2H-lead iodide [P-3m1, no. 164] by rev-vdW-DF2 -> mean atomic volume 42.3 Å^3/atom; vs observed: volume = 41.79 Å³/atom (diffraction)
Al<sub>2</sub>InP<sub>3</sub> [I-4m2, no. 119], (001) plane strained biaxially by +1% by PBEsol -> mean atomic volume 22.2 Å^3/atom
ZnIrMo [P4mm, no. 99] by HSE06 -> mean atomic volume 14.4 Å^3/atom
RuIr [Pm-3m, no. 221] by LDA (remark: doubtful) -> mean atomic volume 14.0 Å^3/atom
CdS (cadmium sulfide) [P4<sub>2</sub>/mnm, no. 136] by Stillinger-Weber (force field) -> mean atomic volume 27.3 Å^3/atom; vs observed: CdS (F-43m): volume = 24.81 Å³/atom (diffraction)
CuBa<sub>2</sub>O<sub>2</sub>I [R-3m, no. 166] by PBEsol -> mean atomic volume 26.8 Å^3/atom; vs observed: CuBa2O2I (P21/m): volume = 28.10 Å³/atom (diffraction)
Zn<sub>2</sub>Si [Fm-3m, no. 225], (001) plane strained biaxially by +2% by r2SCAN -> mean atomic volume 16.8 Å^3/atom
Al<sub>2</sub>Ag<sub>2</sub>La [I4/mmm, no. 139], external pressure of 1.5 GPa by PBEsol -> mean atomic volume 20.5 Å^3/atom
ThNa<sub>2</sub>Br<sub>3</sub>Cl<sub>3</sub> [P31m, no. 157] by r²SCAN+D3(BJ)-ATM -> mean atomic volume 30.9 Å^3/atom
In<sub>2</sub>VTi<sub>3</sub>Hf<sub>2</sub>C<sub>2</sub> [Fmmm, no. 69] by PBEsol -> mean atomic volume 15.5 Å^3/atom
ULi<sub>3</sub>O<sub>4</sub> [I4/mmm, no. 139], uniaxially strained by +3% along [100] by r2SCAN -> mean atomic volume 10.6 Å^3/atom
SnCd<sub>2</sub>Cs<sub>2</sub>Te<sub>4</sub> [C2/m, no. 12], uniaxially strained by -2% along [100] by PBEsol -> mean atomic volume 36.4 Å^3/atom
AgLuO [P4/nmm, no. 129] by SevenNet-l3i5 (machine-learned potential) -> mean atomic volume 17.9 Å^3/atom
RuAsTe [P21/c] by PET-MAD-S 1.6 (machine-learned potential) -> mean atomic volume 19.9 Å^3/atom
Ru<sub>2</sub>LaAsP [I4mm, no. 107] by r2SCAN -> mean atomic volume 18.4 Å^3/atom
AuTiB [Cmcm, no. 63] by HSE06 -> mean atomic volume 12.5 Å^3/atom
RuPdCuGa [Pmmm] by r2SCAN -> mean atomic volume 13.3 Å^3/atom
BaSrPdSi [R3m] by PET-OMat-S (machine-learned potential) -> mean atomic volume 35.9 Å^3/atom
In<sub>2</sub>Sc<sub>2</sub>S [R-3m, no. 166] by AM05 -> mean atomic volume 21.9 Å^3/atom
ZnNiRhLa [R3m, no. 160] by r²SCAN+SOC -> mean atomic volume 19.2 Å^3/atom
ordered MgSe<sub>0.4</sub>Te<sub>0.6</sub> [I-4m2, no. 119], uniaxially strained by +1.6% along [001] by r2SCAN -> mean atomic volume 30.7 Å^3/atom
Ir2SnPb3 [Pn-3m] by optB88-vdW -> mean atomic volume 24.9 Å^3/atom
In5As4Sb [R3m], -0.75% uniaxial strain along [11-20] by PET-MAD-S 1.6 (machine-learned potential) -> mean atomic volume 29.5 Å^3/atom
Au<sub>2</sub>ZrYGe<sub>2</sub> [P3m1, no. 156] by r2SCAN (remark: doubtful: it relaxed to a cell whose proportions differ from the given one's by over 8%) -> mean atomic volume 20.2 Å^3/atom
Al<sub>5</sub>AgTi [P4/mmm, no. 123] by SG4 -> mean atomic volume 16.8 Å^3/atom
Ru<sub>2</sub>Mg<sub>2</sub>O<sub>8</sub>ClF [Cm, no. 8] by HSE06 (remark: doubtful: it relaxed to a cell whose proportions differ from the given one's by over 8%) -> mean atomic volume 17.3 Å^3/atom
delta′-niobium nitride, external pressure of 5 GPa by PBEsol -> mean atomic volume 10.3 Å^3/atom; vs observed: NbN (P63/mmc) at ambient pressure: volume = 10.55 Å³/atom (diffraction)
NbTe<sub>2</sub> (niobium ditelluride) [R3m, no. 160] by r²SCAN+rVV10 -> mean atomic volume 27.3 Å^3/atom; vs observed: NbTe2 (C2/m): volume = 26.20 Å³/atom (diffraction)
BaAl [Pm-3m] by LDA -> mean atomic volume 32.5 Å^3/atom
TaRbF<sub>3</sub> [Pm-3m, no. 221] by r²SCAN+D3(BJ) (remark: doubtful: the cells may be in different spin or electronic states, so their differences needn't come from the stated change) -> mean atomic volume 15.8 Å^3/atom
NiFeSb [P-62m, no. 189] by SevenNet-0 (machine-learned potential) (remark: not the ground state) -> mean atomic volume 15.1 Å^3/atom
PtMoTiHf [P4mm, no. 99] by optB88-vdW -> mean atomic volume 17.0 Å^3/atom